Simulation summary

Within PBEsol, ZnHgSTe in Pmm2 is found to have a longest distance from S to its first shell of neighbours of 2.575 Å.
hexagonal cadmium monosulfide (CdS) in No. 194 (uniaxial [11-20] strain of +1%) was studied in PBEsol, where its lattice constant a equals 3.810 Å, its lattice constant c equals 6.361 Å, its density equals 5.957 g/cm³, its mean distance to the nearest neighbour equals 2.708 Å, its shortest distance from S to its first shell of neighbours equals 2.708 Å and its longest distance from S to its first shell of neighbours equals 2.727 Å. Measurements on unstrained CdS (phase not stated) find a density of 4.82 g/cm³ (single crystal, hexagonal, class 6mm).
Within PBE, tetragonal BaSrPb2O6 in No. 123 is found to have a volume of 16.1 Å³/atom.
trigonal Zn2SSe in No. 156 (at a pressure of 3 GPa) was studied in r²SCAN, where its mean electronic relative permittivity equals 5.878.
Within PET-OMAD-S (machine-learned potential), CdZnTe2 in P3m1 (+1.5% biaxial strain in the (0001) plane) is found to have an energy relative to the unstrained cell of 3.242 meV/atom and a mean in-plane stress, positive in tension of 1.112 GPa.
tetragonal SrAgSi3 in No. 107 was studied in PET-MAD-S 1.6 (machine-learned potential), where its energy of formation equals -0.18 eV/atom.
cubic SrCa in No. 221 was studied in PBE, where its density of states within about 0.2 eV of the Fermi level equals 1.528 states/eV per atom and its mean Fermi velocity equals 2.476 10⁵ m/s.
monoclinic Pb2SeTe in No. 12 (R-3m atomic arrangement) was studied in PBEsol, where its computed band gap equals 0.41 eV. In experiments on PbSe0.5Te0.5 (alloy, Fm-3m), the band gap is 0.3 eV (300 K, optical gap).
Within MACE-MPA-0 (machine-learned potential), monoclinic PdCo2NiSi8 in No. 12 is found to have a bulk modulus of 165 GPa.
Within PBE, orthorhombic Sc2YN3 in No. 71 is found to have a shear modulus (Hill average) of 136.1 GPa, a Young's modulus (Hill average) of 326.4 GPa, a Poisson's ratio (Hill average) of 0.200, a longitudinal speed of sound in a polycrystal of 8.655 km/s, a transverse speed of sound in a polycrystal of 5.303 km/s and an elastic Debye temperature of 748.4 K.
Within PBEsol, Ba2ScTaO6 in P4/mmm is found to have a computed smallest direct gap of 1.216 eV. Experiment gives Ba2ScTaO6 (Fm-3m) a band gap of 4.66 eV (powder, diffuse reflectance).
Within LDA, wurtzite SiGe in No. 186 (at a pressure of 4 GPa) is found to have an enthalpy relative to the zinc blende structure of 10.73 meV/atom.